According to DFT (PBEsol), KLaSn2O6 [P4/mmm, #123] has a V/N of 13.4 A^3/atom.
At the DFT (PBEsol) level, HgMgSe2 [P63mc] shows a V/N of 27.6 A^3/atom.
According to PET-OMAD-S (machine-learned potential), ordered Hf0.5Zr0.5O2 [P-4m2, #115] has a V/N of 11.0 A^3/atom.
According to DFT (PBE), TiWO4 [P-421m, #113] (2 + 2 superlattice) has a V/N of 11.2 A^3/atom.
At the DFT (PBEsol) level, Ca4AsPO [P4/mmm, #123] (2 + 2 superlattice) shows a V/N of 21.7 A^3/atom.
According to DFT (PBEsol), SnPbSSe [P3m1, #156] (3 + 3 superlattice) has a V/N of 26.8 A^3/atom.
At the DFT (PBE) level, ordered In0.25Ga0.25Al0.5P [P-4m2, #115] (1 + 1 superlattice) shows a V/N of 22.1 A^3/atom.
In experiments on Pd (Fm-3m), the volume is 14.71 Å³/atom (diffraction). At the MEAM (force field) level, hcp Pd [P63/mmc] shows a V/N of 14.7 A^3/atom.
According to PET-MAD-S 1.6 (machine-learned potential), HfZrCN [P-6m2, #187] (4 + 4 superlattice) has a V/N of 12.3 A^3/atom.
At the Stillinger-Weber (force field) level, Cd3SSeTe [Cm, #8] shows a V/N of 28.6 A^3/atom.
According to DFT (PBE), Co4Mn2TiSb [P4/mmm, #123] (1 + 1 superlattice) has a V/N of 13.0 A^3/atom.
According to PET-OMat-S (machine-learned potential), ordered TiTa0.5Nb0.5SiGe [Pmm2, #25] (1 + 1 superlattice) has a V/N of 16.1 A^3/atom.
According to PET-OMAD-S (machine-learned potential), In6As4SbP [P3m1, #156] (1 + 1 superlattice) has a V/N of 28.8 A^3/atom.
At the DFT (PBEsol) level, Ag4TiSe4 [I-42m, #121] shows a V/N of 23.8 A^3/atom.
At the PET-MAD-S 1.6 (machine-learned potential) level, ordered Sn0.5Ge0.5Te [Cm, #8] shows a V/N of 30.6 A^3/atom.
In experiments on Ti (P63/mmc), the volume is 17.66 Å³/atom (diffraction). At the DFT (PBEsol) level, alpha-Ti [P63/mmc, #194] shows a V/N of 16.6 A^3/atom.
According to DFT (PBE), ordered GaSb0.5As0.5 [Pmn21, #31] (2 + 2 superlattice) has a V/N of 26.9 A^3/atom.
At the MACE-MPA-0+D3(BJ) (machine-learned potential) level, ordered Hf0.5Ti0.5SiC2 [P3m1, #156] (1 + 1 superlattice) shows a V/N of 12.3 A^3/atom.
At the DFT (LDA) level, K2ClBr [R-3m] shows a V/N of 30.2 A^3/atom.
As measured, BaAuBi (P63/mmc) has a volume of 31.84 Å³/atom (diffraction). At the optB88-vdW level, BaAuBi [P63/mmc, #194] shows a V/N of 33.1 A^3/atom.
At the DFT (r2SCAN) level, Hf2ZrSnH8 [R-3m, #166] (2 + 2 superlattice) shows a V/N of 10.4 A^3/atom.
At the DFT (PBEsol) level, CsLuSe2 [R-3m, #166] shows a V/N of 30.1 A^3/atom.
At the PET-MAD-S 1.6+D3(BJ) (machine-learned potential) level, Sb2STeI2 [Pmn21, #31] shows a V/N of 32.9 A^3/atom.
At the DFT (PBE) level, LiAgF2 [P63/mmc] shows a V/N of 11.7 A^3/atom.